First-principles data

1. BaB2 (P63/mmc): r2SCAN volume 23.4 Å^3/atom
2. NiGeRuO5 (Cc): r2SCAN+U volume 10.2 Å^3/atom
3. Ge$_2$Se$_5$ (I4$_1$/acd): r2SCAN+rVV10 volume 30.1 Å^3/atom
4. Ca3WInAs5 (P-1): r2SCAN volume 24.6 Å^3/atom
5. Cr-Sn-Bi compound Cr$_2$SnBi$_4$ (P3m1): r2SCAN+rVV10 volume 27.5 Å^3/atom
6. K$_2$Te (potassium telluride) (Fddd): r2SCAN volume 37.7 Å^3/atom [lab value: K2Te (Fm-3m): volume = 46.50 Å³/atom (diffraction)]
7. Ca$_4$PdO$_6$ (calcium palladium oxide) (R$\bar{3}$c): r2SCAN volume 12.6 Å^3/atom
8. MoBr2F (C2/c): r2SCAN+U+rVV10 volume 24.0 Å^3/atom